Computed values

We ran PBE+D3(BJ) on Zr2SSe3 [P3m1, no. 156] and found that its energy of formation is -1.42 eV/atom.
When wurtzite BeO (+1% biaxial strain in the (0001) plane) is calculated with DFT-PBEsol, the energy relative to the unstrained cell is 2.039 meV/atom and the mean in-plane stress, positive in tension is 5.061 GPa.
When CuGaSTe [I2_12_12_1, no. 24] (-1.6% biaxial strain in the (010) plane) is calculated with PET-OMAD-S (machine-learned potential), the energy relative to the unstrained cell is 2.659 meV/atom and the mean in-plane stress, positive in tension is -1.190 GPa.
When Ta2NbTiC3 [R3m] (at 10 GPa) is calculated with DFT-PBEsol, the calculated band gap is 0.00 eV.
We ran DFT-PBE on Hf4ZrW3C8 [Cm, no. 8] (remark: doubtful: it includes the strain energy of another functional's geometry) and found that its energy of formation is -0.59 eV/atom.
We ran WC on PbSiCSn [P3m1, no. 156] and found that its calculated band gap is 0.00 eV.
When Ba2ZrRuO6 [Fm-3m] (on the lattice of Ba2TiRuO6) is calculated with SevenNet-l3i5 (machine-learned potential), the longitudinal speed of sound in a polycrystal is 6.925 km/s, the transverse speed of sound in a polycrystal is 3.636 km/s and the elastic Debye temperature is 511.8 K.
When ZrWN2 [R-3m, no. 166] is calculated with DFT-PBEsol, the density of states within about 0.2 eV of the Fermi level is 0.454 states/eV per atom and the mean Fermi velocity is 6.313 10⁵ m/s.
We ran PET-OMat-S (machine-learned potential) on Cr3Fe3Sn2 [P-6m2, no. 187] (-2% uniaxial strain along [0001]) and found that its volume is 13.9 Å³/atom.
We ran DFT-PBE on LaZn [Pm-3m, no. 221] and found that its energy of formation is -0.31 eV/atom. When it is measured, the formation enthalpy is -60 kJ/mol (give or take 0.053, at 298 K, by solution calorimetry in tin).
We ran MACE-MPA-0 (machine-learned potential) on ilmenite-type NaNbO3 and found that its volume is 13.5 Å³/atom. In experiments on it, the volume is 12.83 Å³/atom (diffraction).
When SrPbO3 [Pm-3m, no. 221] is calculated with DFT-PBE, the energy of formation is -1.60 eV/atom. Experimentally, SrPbO3 (Pnma) has a formation enthalpy of -949.4 kJ/mol (powder, 298.15 K, isoperibol solution calorimetry in 6M HCl).
We ran HSE06@PBE on Ag3AsS3 [C2/c, no. 15] (-3% uniaxial strain along [001]) and found that its calculated smallest direct gap is 2.776 eV. Experimentally, unstrained Ag3AsS3 (R3c) has a smallest direct gap of 2.17 eV (optical absorption).
When TiNbS4 [Cmmm] is calculated with GFN1-xTB (tight binding), the density of states within about 0.2 eV of the Fermi level is 1.097 states/eV per atom.
We ran GFN1-xTB (tight binding) on willemite-II Si3N4 [I-43d] (-0.5% biaxial strain in the (111) plane) and found that its energy relative to the unstrained cell is 0.711 meV/atom and its mean in-plane stress, positive in tension is -2.203 GPa.
When Cd2HgZnSe4 [P3m1, no. 156] is calculated with Stillinger-Weber (force field), the elastic constant C44 is 22.47 GPa, the Poisson's ratio (Hill average) is 0.295, the longitudinal speed of sound in a polycrystal is 3.811 km/s, the transverse speed of sound in a polycrystal is 2.053 km/s and the elastic Debye temperature is 229.1 K.
We ran DFT-PBEsol on In3GaN4 [P-43m] (remark: without LO-TO splitting) and found that its top optical phonon is 596 cm-1.
When MoTe2 [P2_1/m, no. 11] (+1% uniaxial strain along [010], other dimensions held) is calculated with r²SCAN+D3(BJ), the mean distance to the nearest neighbour is 2.737 Å, the shortest distance from Te to its first shell of neighbours is 2.700 Å and the longest distance from Te to its first shell of neighbours is 2.824 Å.
When Ta2O5 [Pmmn, no. 59] (+1% biaxial strain in the (100) plane) is calculated with PBEsol0, the calculated smallest direct gap is 5.067 eV. Experimentally, unstrained Ta2O5 (Amm2) has a band gap of 4.0 eV (powder, diffuse reflectance).
When ScAlN2 [P4/mmm, no. 123] is calculated with DFT (LDA), the calculated smallest direct gap is 0.484 eV.
We ran SevenNet-l3i5 (machine-learned potential) on PbPdO2 [Imma, no. 74] and found that its volume is 16.0 Å³/atom. Experimentally, PbPdO2 (Imma) has a volume of 15.05 Å³/atom (diffraction).
We ran DFT (LDA) on Na3VO4 [I-42m, no. 121] and found that its energy of formation is -2.45 eV/atom. Measurements on Na3VO4 (phase not stated) find a formation enthalpy of -420 kcal/mol (298 K).
We ran WC on La4B2N5 [C2/m, no. 12] (+1.6% uniaxial strain along [100], other dimensions held) and found that its density of states within about 0.4 eV of the Fermi level is 0.145 states/eV per atom.
We ran PBE+D3(BJ) on Ga2AlAs3 [Imm2, no. 44] (remark: without LO-TO splitting) and found that its top optical phonon is 363 cm-1.